DFT results

Cu$_{2}$BiSbS$_{4}$ (No. 11) by PET-OMat-S+D3(BJ) (machine-learned potential) (remark: without LO-TO splitting) → highest zone-center phonon 347 cm⁻¹
SiGe (No. 156) by MACE-MPA-0 (machine-learned potential) (remark: without LO-TO splitting) → highest zone-center phonon 400 cm⁻¹; vs experiment: Si0.5Ge0.5 (diamond-type random alloy, Fd-3m): highest zone-centre phonon 490 cm⁻¹ (film, 300 K, Raman scattering)
cubic CaZrO$_{3}$ by DFT (PBEsol) (remark: without LO-TO splitting) → highest zone-center phonon 607 cm⁻¹
BeLa2P2Te (P-6m2) by DFT (PBE) (remark: without LO-TO splitting) → highest zone-center phonon 890 cm⁻¹
cubic ScN, +1% uniaxial strain along [001] by DFT (PBEsol) (remark: without LO-TO splitting) → highest zone-center phonon 312 cm⁻¹; vs experiment: ScN (Fm-3m): highest zone-centre phonon 340.7 cm⁻¹ (film, spectroscopic ellipsometry)
Co3Pt2Cu3 (P4mm) by PET-OMat-S (machine-learned potential) (remark: without LO-TO splitting) → highest zone-center phonon 244 cm⁻¹
Al2CoCu (P4/mmm), +1.6% uniaxial strain along [110] by DFT (PBEsol) (remark: without LO-TO splitting) → highest zone-center phonon 368 cm⁻¹
K3AuH4O4 (Imm2) by SevenNet-l3i5 (machine-learned potential) (remark: without LO-TO splitting) → highest zone-center phonon 3592 cm⁻¹
Bi2ScAlO6 (R3) by SevenNet-l3i5 (machine-learned potential) (remark: without LO-TO splitting) → highest zone-center phonon 671 cm⁻¹
CdI$_{2}$, two-dimensional structure, +1.5% biaxial strain in its plane by PET-OMat-S (machine-learned potential) (remark: without LO-TO splitting) → highest zone-center phonon 132 cm⁻¹
Cd$_{2}$PI (No. 156), +2% uniaxial strain along [11-20] by DFT (LDA) (remark: without LO-TO splitting) → highest zone-center phonon 305 cm⁻¹
RuCu$_{2}$ (No. 225) by DFT (PBEsol) (remark: without LO-TO splitting) → highest zone-center phonon 229 cm⁻¹